Simulation summary

FePd in R-3m by PBEsol → net magnetic moment 1.60 μB per atom [measured: Fe0.5Pd0.5 (alloy, Fm-3m): saturation moment per atom = 1.604 μB]
rock-salt LaP, under biaxial strain of +2.4% in the (001) plane, other dimensions fixed by r2SCAN → energy relative to the unstrained cell 17.97 meV/atom, mean in-plane stress, positive in tension 4.110 GPa
Pb2W in P6_222, under an applied pressure of 0.5 GPa by EAM (force field) (remark: doubtful: it relaxed to a cell whose proportions differ from the given one's by over 8%) → volume 25.8 Å³ per atom
GeO8Si2Ti in Immm, +2% (100) biaxial strain by HSE06 → calculated band gap 3.48 eV
N4Nb3Ti in P-6m2, -2% (0001) biaxial strain by PBE → volume 10.3 Å³ per atom
Al3As2Sb in P3m1, -1.5% (0001) biaxial strain by LDA → calculated band gap 0.62 eV
B2Fe in P6/mmm, ε_[0001] = +2.4%, uniaxial by PBE → net magnetic moment 0.24 μB per atom
cubic O3SrTi in Pm-3m by PBE → volume 12.3 Å³ per atom [measured: volume = 11.85 Å³/atom (diffraction)]
PtS2, 2D slab, cell parameters taken from PtSe2 by PBE (remark: without LO-TO splitting) → highest zone-center phonon frequency 309 cm⁻¹
Co3Mn3Pt2 in P4mm by PET-OMat-S (machine-learned potential) (remark: not the ground state) → formation energy -0.09 eV per atom
BrCl3Cs2Rb2 in P4mm by PBEsol (remark: doubtful) → hole mass (harmonic mean over directions) 1.827 m_e
C2PdRb2 in P-3m1, cell parameters taken from K2PdC2 by PBEsol → calculated smallest direct gap 1.659 eV [measured: unstrained C2PdRb2 (P-3m1): smallest direct gap = 2.77 eV (powder, diffuse reflectance)]
LaYAl4 in F-43m by LDA → calculated band gap 0.00 eV
Al4As3P in Pc by MACE-MPA-0 (machine-learned potential) → bulk modulus 88 GPa
BiInS2 in P3m1, under an applied pressure of 6 GPa by LDA → volume 23.6 Å³ per atom
BrClLiRb in R3m by RPBE → mean electron effective mass 0.43 electron masses
Ga2SeTe, 2D slab by LDA (remark: doubtful) → electron affinity 4.23 eV
Si8TaW2Zr in C222, ε_[100] = -3%, uniaxial by PBEsol (remark: doubtful) → energy relative to the unstrained cell 7.280 meV/atom
AuBr2Na in R-3m by WC → mean electron effective mass 0.24 electron masses
Pt4SeS7, sheet, +0.5% biaxial strain in its plane by GFN1-xTB (tight binding) → hole mass (harmonic mean over directions) 1.743 m_e, energy relative to the unstrained cell 0.473 meV/atom, mean in-plane stress, positive in tension 0.389 N/m
As7Ga3In4 in R3m, -3% (0001) biaxial strain by PBEsol → volume 24.7 Å³ per atom
Br6Cs2CuIn in P4/mmm by optB88-vdW → formation energy -1.62 eV per atom
MnO2 in Fm-3m by r2SCAN → density of states within about 0.2 eV of the Fermi level 0.299 states/eV per atom, mean Fermi velocity 3.458 10⁵ m/s, spin polarisation near the Fermi level 100 %, largest spin moment on one atom 3.425 μB [measured: MnO2 (P42/mnm): ordered moment = 2.34 μB (for Mn)]
Mo3SeTe7W in P3m1, +1.5% (0001) biaxial strain by r²SCAN+rVV10 → mean electron effective mass 0.46 electron masses
L21 Cu2InLu by PBE (remark: without LO-TO splitting) → highest zone-center phonon frequency 153 cm⁻¹
MgZn3O4 in P3m1, +3% biaxial strain in the (0001) plane by HSE06@PBE → calculated band gap 2.78 eV [measured: Mg0.25Zn0.75O (alloy, wurtzite, P63mc): band gap = 3.8 eV (film, 300 K, optical absorption)]
Pb4S3Se in C2/m by r2SCAN → lattice constant a 14.13 Å, lattice constant b 4.260 Å, lattice constant c 7.377 Å, density 7.624 g/cm³, mean distance to the nearest neighbour 2.999 Å, β of the conventional cell 100.0 °
CdSSe2Zn2 in Cm, ε_[100] = -0.5%, uniaxial by Stillinger-Weber (force field) → energy relative to the unstrained cell 0.178 meV/atom, uniaxial stress, positive in tension -0.498 GPa
CoFe2Pd in Pmmm by r2SCAN → calculated band gap 0.00 eV
SnGeO4 in Pnc2, +3% biaxial strain in the (001) plane by rev-vdW-DF2 → hole mass (harmonic mean over directions) 1.784 m_e
wurtzite BP in P63mc by LDA → hole mass (harmonic mean over directions) 0.367 m_e
Cu3In2Li in P-3m1 by PBEsol → density of states within about 0.4 eV of the Fermi level 0.376 states/eV per atom